PBE run on cubic Be4AgZn (F-43m) finished: volume = 10 Å³/atom
GFN1-xTB (tight binding) run on indium mononitride (InN) finished: volume = 17 Å³/atom [lab value: volume = 15.39 Å³/atom (diffraction)]
PET-OMat-S (machine-learned potential) run on orthorhombic Mg3CdN2I2 (Cmm2) finished: lowest optical-branch frequency at the BZ center (negative for an imaginary mode) = 61.95 cm⁻¹
PET-OMAD-S (machine-learned potential) run on orthorhombic Ge2Si (Imm2) finished: modulus of rigidity (Hill average) = 43.22 GPa, modulus of elasticity (Hill average) = 107.8 GPa
HSE06@PBE run on trigonal Ga6Al2P7As (P3m1), under biaxial strain of +2.25% in the (0001) plane finished: calculated energy band gap = 1.7 eV
PW91 run on MnFeRh2 (P4/mmm) finished: E_form = -0.2 eV per atom
PET-OMat-S (machine-learned potential) run on V2MoN3 (Immm) finished: volume = 9 Å³/atom
PBEsol run on tetragonal cuprous aluminum chloride (CuAlCl4) (P-42c), [001]–[110] shear strain: +1.5% finished: lowest optical-branch frequency at the BZ center (negative for an imaginary mode) = 52.89 cm⁻¹, average ε_∞ = 3.171, directionally averaged long-wavelength refractive index = 1.781
PBE0 run on monoclinic niobium(IV) bromide (NbBr4) (C2/m) finished: calculated energy band gap = 2.5 eV
PBE run on orthorhombic NiCu7 (Cmmm), pressure: 12 GPa finished: a = 5.022 Å, unit cell dimension b = 7.034 Å, c = 5.021 Å, density ρ = 9.429 g/cm^3, mean nearest-neighbor separation = 2.496 Å, shortest bond length from Ni to its first coordination sphere = 2.495 Å
PW91 run on rocksalt titanium(IV) carbide, (001) plane strained biaxially by +1.5%, remaining dimensions unchanged finished: density of states within about 0.2 eV of the Fermi energy = 0.150 states/eV per atom, average electron speed at the Fermi level = 5.659 10⁵ m/s
PET-MAD-S 1.6 (machine-learned potential) run on orthorhombic CsPbF2I (Pmmm) finished: modulus of rigidity (Hill average) = 5.39 GPa, modulus of elasticity (Hill average) = 15.13 GPa, polycrystalline Poisson's ratio ν (Hill average) = 0.404, speed of sound (longitudinal, polycrystalline) = 2.497 km s⁻¹, transverse elastic wave velocity in the polycrystal = 1.003 km s⁻¹, elastic Debye temperature θ_D = 107.3 K